BaCuB2O5 (C2) by r²SCAN+U, with HSE06's ε∞ (remark: with the DFT code's ε∞) => static dielectric constant 7.6 [experiment: static permittivity 7.3 (ceramic, microwave frequency)]
Tl2SeO4 (Pnma) by DFT (LDA) (remark: it relaxed far from the starting structure) => aggregate shear modulus 9.76 GPa, isotropic Young's modulus 27.0 GPa, ν (polycrystalline) 0.384, elastic stiffness coefficient c11 45.7 GPa, elastic stiffness coefficient c12 27.0 GPa, elastic stiffness coefficient c13 35.8 GPa
lithium metagermanate (Cmc2_1) by BEEF-vdW => formation energy from the elements -2.01 eV/atom
defect chalcopyrite cadmium indium telluride (I-4) by LAK => mean atomic volume 38.7 Å³/atom [experiment: volume 34.10 Å³/atom (diffraction)]
barium manganite (P6_3mc) by DFT-HSE06 => computed lowest direct bandgap 3.97 eV
alpha-Fe2O3 (R-3c) by PBE0 => computed lowest direct bandgap 4.21 eV [experiment: smallest direct gap 2.58 eV (corundum, photoelectrochemical spectral response)]
tetradymite-type Sb2Te2Se (R-3m) by DFT-r2SCAN => length of lattice vector a 4.223 Å, cell length c 31.346 Å [experiment: a = 4.178, c = 29.896 Å (rhombohedral tetradymite, 300 K, hexagonal setting, powder XRD)]
K3CdB5O10 (P2_1/c), using the r²SCAN-relaxed structure by DFT-HSE06 (remark: it relaxed far from the starting structure) => computed lowest direct bandgap 5.73 eV
beta-Ag8SnSe6 by LAK (remark: it relaxed far from the starting structure) => formation energy from the elements -0.27 eV/atom [experiment: formation enthalpy -320 kJ/mol (from the EMF of concentration cells)]
CsSbS2 (P2_1/c), geometry: r2SCAN-rVV10 by QSGW => computed lowest direct bandgap 3.76 eV
NZP-type RbTi2(PO4)3 by PBE0 => aggregate shear modulus 64.7 GPa, isotropic Young's modulus 167 GPa, ν (polycrystalline) 0.291, elastic stiffness coefficient c11 187 GPa, elastic stiffness coefficient c12 77.3 GPa, elastic stiffness coefficient c13 112 GPa
Cs2AgInCl6 double perovskite (Fm-3m) by HSE06+D3 => length of lattice vector a 10.413 Å [experiment: a = 10.469 Å (213 K, diffraction)]
hcp terbium by vdW-DF2 => elastic stiffness coefficient c33 78.0 GPa, elastic stiffness coefficient c44 19.7 GPa, elastic stiffness coefficient c66 22.2 GPa [experiment: C33 74.4 GPa (single crystal), C44 21.8 GPa (hexagonal, single crystal, 298 K)]
rutile titanium dioxide (P4_2/mnm), using the r²SCAN-relaxed structure by RPA (remark: from hcp Ti) => formation energy from the elements -3.19 eV/atom [experiment: formation enthalpy -944 kJ/mol (rutile, 298 K)]
rock-salt europium monoxide by DFT-r2SCAN => length of lattice vector a 5.047 Å [experiment: a = 5.15 Å (NaCl type)]
orthorhombic dicobalt silicide by revPBE => length of lattice vector a 4.918 Å, unit-cell parameter b 3.733 Å, cell length c 7.070 Å [experiment: a = 4.918, b = 3.738, c = 7.109 Å (diffraction, on the paper's own axes)]
CsYZnSe3 (Cmcm) by DFT-r2SCAN => length of lattice vector a 4.157 Å, unit-cell parameter b 16.058 Å, cell length c 10.980 Å [experiment: a = 4.141, b = 15.815, c = 10.928 Å (153 K, diffraction, on the paper's own axes)]
yttrium aluminum garnet (YAG) by MS2 (remark: without LO-TO splitting) => top zone-centre optical mode 861 cm⁻¹ [experiment: highest zone-centre phonon 857 cm⁻¹ (garnet, powder, 300 K, Raman spectroscopy)]
cubic spinel germanium nitride by rVV10 => mean atomic volume 10.5 Å³/atom
matlockite-type BaClF (P4/nmm) by HSEsol => aggregate shear modulus 21.6 GPa, isotropic Young's modulus 56.5 GPa, ν (polycrystalline) 0.308, elastic stiffness coefficient c11 80.6 GPa, elastic stiffness coefficient c12 27.3 GPa, elastic stiffness coefficient c13 39.2 GPa [experiment: C11 71.9 GPa (sound velocities), C12 28.2 GPa (sound velocities), C13 31.9 GPa (sound velocities)]
B1 manganese(II) oxide, DFT+U geometry obtained with the r2SCAN functional by G₀W₀@r²SCAN with spin-orbit coupling => computed band gap 2.81 eV [experiment: band gap 3.6 eV (manganosite)]
alpha-dysprosium by DFT (LDA) => mean atomic volume 28.4 Å³/atom [experiment: volume 31.53 Å³/atom (49 K, diffraction)]
α-dysprosium(III) sulfide by DFT-PBE => mean atomic volume 21.6 Å³/atom [experiment: volume 21.40 Å³/atom (diffraction)]
B2 TiRu (Pm-3m) by RPBE => length of lattice vector a 3.101 Å [experiment: a = 3.07 Å (B2)]